DFT results

When the (0 1 0) surface of Zr3TiVN5 (Imm2) (d_slab = 6.7 Å) is calculated with hybrid DFT (HSE06) (remark: not the ground state), the computed band gap is 0.00 eV.
When the (1 1 0) surface of TaMn (Pm-3m) (d_slab = 12.8 Å) is calculated with optB88-vdW, the computed band gap is 0.00 eV.
We ran hybrid DFT (HSE06) on Ag2SnSb (P21/m) and found that its density of states within about 0.4 eV of the Fermi level is 0.310 states/eV per atom.
We ran DFT (r2SCAN) on a Bi atom occupying a Sn lattice site (Bi(Sn)) in Y3RhPd2Sn3 (P31m) (on 1 of 9 sublattice sites) and found that its lattice constant a is 7.529 Å, its lattice constant c is 3.964 Å, its mean distance from the doped site to its 12 nearest neighbours is 3.173 Å and its change in volume per atom is 1.022 %.
We ran r2SCAN-L on W2VSnS8 (Imm2) and found that its net moment is 0.10 μB/atom.
When the (1 0 0) surface of AlB2PAs2 (Imm2) (d_slab = 8.8 Å) is calculated with hybrid DFT (HSE06), the computed smallest direct gap is 1.515 eV.
When a neutral Ac antisite on the Cs site (Ac(Cs)) in CsAcS2 (R3m) (28-atom supercell, elemental reference states) is calculated with r2SCAN+rVV10, the defect formation energy is 1.59 eV.
When AuCuZn2 (Pmmn) is calculated with DFT (PBEsol), the volume is 13.9 Å³/atom. In experiments on AuCuZn2 (Fm-3m), the volume is 14.38 Å³/atom (diffraction).
We ran DFT (r2SCAN) on Na5HCl4 (C2/m) and found that its density is 2.076 g/cm³, its mean distance to the nearest neighbour is 2.689 Å, its lattice constant a is 12.86 Å, its lattice constant b is 3.869 Å, its lattice constant c is 9.513 Å and its β of the conventional cell is 119.4 °.
When the (11-20) surface of BaRh2In (R-3m) (d_slab = 6.9 Å) is calculated with r2SCAN+SOC (remark: doubtful: it includes the strain energy of another functional's geometry), the surface energy is 1.00 J/m2.
When a Bi atom occupying a Si lattice site (Bi(Si)) in monoclinic Cu2SiS3 (Cc) (on 1 of 6 sublattice sites) is calculated with PBEsol+D3 (remark: doubtful: it includes the strain energy of another functional's geometry), the substitution energy is 2.12 eV.
We ran DFT (r2SCAN) on MnAu4Ag (P4/mmm) (remark: not the ground state) and found that its volume is 17.3 Å³/atom.
We ran r2SCAN+SOC on a neutral Bi antisite on the Ag site (Bi(Ag)) (site 5 of 7) in AuAg14Bi (Amm2) (32-site supercell) and found that its density of states within about 0.4 eV of the Fermi level is 0.258 states/eV per atom.
When the (001) surface of Zn2WO4 (C2/c) (6.5 Å film) is calculated with hybrid DFT (HSE06) (remark: doubtful: the cells may differ in a second way, such as a distortion that only some of them made, so their differences needn't come from the stated change), the ionization energy is 5.53 eV.
When the (0 1 0) surface of Hf2CuGe2 (C2/m) (d_slab = 7.6 Å) is calculated with hybrid DFT (HSE06), the computed band gap is 0.00 eV.
When a (11-20) thin film of PtNiO2 (thickness ≈ 7 Å, indices referred to the ordered cell, Co substituted for the outermost Ni) is calculated with DFT (PBEsol), the computed band gap is 0.00 eV.
When a neutral Ca-site vacancy (V(Ca)) in Sr2CaP4 (Cc) (28-atom supercell, elemental reference states) is calculated with DFT (LDA) (remark: doubtful: it includes the strain energy of another functional's geometry), the defect formation energy is 4.36 eV.
When the (1 0 0) surface of MoNi8 (I4/mmm) (d_slab = 3.7 Å) is calculated with HISS, the density of states within about 0.2 eV of the Fermi level is 0.211 states/eV per atom, the spin polarisation near the Fermi level is 20.37 % and the largest spin moment on one atom is 0.849 μB.
We ran DFT (r2SCAN) on a neutral Ga self-interstitial (Ga(i)) in Sr2Au3Ga6 (P31m) (33-site supercell) and found that its largest shift of a host atom is 0.795 Å.
We ran vdW-DF2 on Ba2IrO4 (I4/mmm) and found that its density of states within about 0.4 eV of the Fermi level is 0.482 states/eV per atom.
When the (1 0 0) surface of RuRh4Pt4 (I4/mmm) (d_slab = 16.3 Å) is calculated with r2SCAN+SOC, the density of states within about 0.2 eV of the Fermi level is 1.417 states/eV per atom.
When a (10-10) thin film of K2AlF6 (thickness ≈ 10 Å, indices referred to the ordered cell, Cs substituted for the outermost K) is calculated with HSE12, the work function is 7.95 eV.
When the (001) surface of Mo3Pd2N (P4132) (8.5 Å film) is calculated with DFT (PBEsol), the work function is 4.47 eV.
When a neutral Mg antisite on the Zn site (Mg(Zn)) in SrMg8Zn4 (C2/m) (26-atom supercell, elemental reference states) is calculated with r2SCAN+D3(BJ), the defect formation energy is 0.38 eV.
When the (0 1 0) surface of Ba6O5F (C2/m) (d_slab = 11.6 Å) is calculated with HISS, the work function is 2.58 eV.
When calcium indium sulfide (CaIn2S4) (I422) is calculated with hybrid DFT (HSE06), the computed band gap is 3.13 eV. When CaIn2S4 (Fd-3m) is measured, the band gap is 1.98 eV.
When TaVCo (P4/nbm) is calculated with r2SCAN+rVV10, the density of states within about 0.4 eV of the Fermi level is 1.008 states/eV per atom.
We ran DFT (r2SCAN) on Bi substituting for Sn in LaRhSn (P31m) (1 in 9) and found that its lattice constant a is 7.557 Å, its lattice constant c is 4.221 Å, its mean distance from the doped site to its 12 nearest neighbours is 3.230 Å and its change in volume per atom is 0.656 %.
We ran DFT (LDA) on a neutral B interstitial in Sb3Te2S (P-3m1) (48-atom cell) (remark: doubtful) and found that its net spin moment of the cell is 0.001 μB and its largest spin moment on one atom is 0.001 μB.
When a Cd atom occupying a Tl lattice site (Cd(Tl)) (site 1 of 2) in KNaTl2Br4 (P2/m) (on 1 of 8 sublattice sites) is calculated with BLYP (remark: doubtful), the computed widest gap near the Fermi level is 1.386 eV.
We ran DFT (r2SCAN) on an Al atom occupying a Fe lattice site (Al(Fe)) (next to 8 Fe) in Fe3Ir (Fm-3m) (on 1 of 24 sublattice sites) and found that its substitution energy is -0.46 eV.
We ran HLE17 on a Cl atom occupying a P lattice site (Cl(P)) (8-fold site) in monoclinic tungsten diphosphide (with 12.5% chlorine) and found that its density of states within about 0.4 eV of the Fermi level is 0.370 states/eV per atom.